{"formula": "W4Sn3CrCu24S32", "sg": "I-42m, tetragonal", "xc": "r²SCAN", "atomic volume [Å³ per atom]": 18.6}
{"formula": "VSe2", "sg": "P6_3/mmc, hexagonal", "xc": "r²SCAN+rVV10", "atomic volume [Å³ per atom]": 20.5}
{"formula": "MnNaO2", "sg": "Pmmn, orthorhombic", "xc": "r²SCAN+U", "atomic volume [Å³ per atom]": 10.8, "experimental value": "volume = 10.84 Å³/atom (diffraction)"}
{"formula": "Ba18Sr35SnO54", "sg": "P1", "xc": "r²SCAN", "atomic volume [Å³ per atom]": 18.5}
{"formula": "Nb15Mg32SbO72", "sg": "P3, trigonal", "xc": "r²SCAN", "atomic volume [Å³ per atom]": 10.8}
{"formula": "GaSc3", "sg": "P6_3/mmc, hexagonal", "xc": "r²SCAN", "atomic volume [Å³ per atom]": 21.1}
{"formula": "Pb2TeS", "sg": "R-3m, rhombohedral", "xc": "r²SCAN", "atomic volume [Å³ per atom]": 30.5}
{"formula": "Nb7FeLi24O28", "sg": "P1, triclinic", "xc": "r²SCAN", "atomic volume [Å³ per atom]": 9.8}
{"formula": "CaNdTe2", "sg": "P4/nmm", "xc": "r²SCAN+rVV10", "atomic volume [Å³ per atom]": 31.6}
{"formula": "Au7Pt3", "sg": "C2/m, monoclinic", "xc": "r²SCAN", "atomic volume [Å³ per atom]": 16.8}
{"formula": "Al2GeSe", "sg": "I-42d, tetragonal", "xc": "HSE06+D3", "atomic volume [Å³ per atom]": 22.9}
{"formula": "Sn8Zn3Cd4NiSb16", "sg": "I-4, tetragonal", "xc": "r²SCAN+rVV10", "atomic volume [Å³ per atom]": 32.3}
{"formula": "Al3Ni2Er", "sg": "P6/mmm, hexagonal", "xc": "BEEF-vdW", "atomic volume [Å³ per atom]": 15.9}
{"formula": "GaLi", "sg": "Fd-3m, cubic", "xc": "r²SCAN", "atomic volume [Å³ per atom]": 14.7, "experimental value": "volume = 14.54 Å³/atom (diffraction)"}
{"formula": "GaPt7", "sg": "Fm-3m, cubic", "xc": "r²SCAN", "atomic volume [Å³ per atom]": 15.2}
{"formula": "In2Ge2O7", "sg": "Fd-3m, cubic", "xc": "r²SCAN+rVV10", "atomic volume [Å³ per atom]": 10.4, "experimental value": "In2Ge2O7 (C2/m): volume = 12.54 Å³/atom (diffraction)"}
{"formula": "BaCs2P2O7", "sg": "P2_1/c, monoclinic", "xc": "r²SCAN+rVV10", "atomic volume [Å³ per atom]": 18.3, "experimental value": "volume = 18.54 Å³/atom (296 K, diffraction)"}
{"formula": "MgAsS3", "sg": "C2/m, monoclinic", "xc": "r²SCAN+rVV10", "atomic volume [Å³ per atom]": 21.8}
{"formula": "LaGeBO5", "sg": "P3_1, trigonal", "xc": "r²SCAN", "atomic volume [Å³ per atom]": 12.2, "experimental value": "volume = 12.23 Å³/atom (diffraction)"}
{"formula": "Pt5BaGe12", "sg": "C2/m, monoclinic", "xc": "r²SCAN", "atomic volume [Å³ per atom]": 19.1}
{"formula": "Tm5Te8", "sg": "C2/m, monoclinic", "xc": "r²SCAN+rVV10", "atomic volume [Å³ per atom]": 34.0}
{"formula": "HfSbTe", "sg": "Immm", "xc": "r²SCAN+rVV10", "atomic volume [Å³ per atom]": 25.1}
{"formula": "Os2Ge3", "sg": "P-4c2, tetragonal", "xc": "r²SCAN+rVV10", "atomic volume [Å³ per atom]": 15.4, "experimental value": "volume = 15.02 Å³/atom (diffraction)"}
{"formula": "Au7Sb", "sg": "Fm-3m, cubic", "xc": "r²SCAN", "atomic volume [Å³ per atom]": 18.5}
{"formula": "AgLaBaTe3", "sg": "Cmcm, orthorhombic", "xc": "r²SCAN", "atomic volume [Å³ per atom]": 35.0}
{"formula": "Sn7TiCd8Cu16Te32", "sg": "I-42m, tetragonal", "xc": "r²SCAN+rVV10", "atomic volume [Å³ per atom]": 29.6}
{"formula": "YHg8Zn7O16", "sg": "C2/m", "xc": "r²SCANh", "atomic volume [Å³ per atom]": 13.8}
{"formula": "NbP2", "sg": "C2/m", "xc": "r²SCAN", "atomic volume [Å³ per atom]": 16.1}
{"formula": "Ba3Nb2O2(PO4)4", "sg": "P-1", "xc": "r²SCAN", "atomic volume [Å³ per atom]": 15.2}
{"formula": "PrPt5", "sg": "P6/mmm", "xc": "r²SCAN+rVV10", "atomic volume [Å³ per atom]": 18.3, "experimental value": "volume = 18.10 Å³/atom (diffraction)"}
{"formula": "Al28Ta14C35O", "sg": "R3, rhombohedral", "case": "NM calculation", "xc": "r²SCAN", "atomic volume [Å³ per atom]": 11.2}
{"formula": "NaLi2LaBi2", "sg": "P-3m1", "xc": "r²SCAN+rVV10", "atomic volume [Å³ per atom]": 25.6}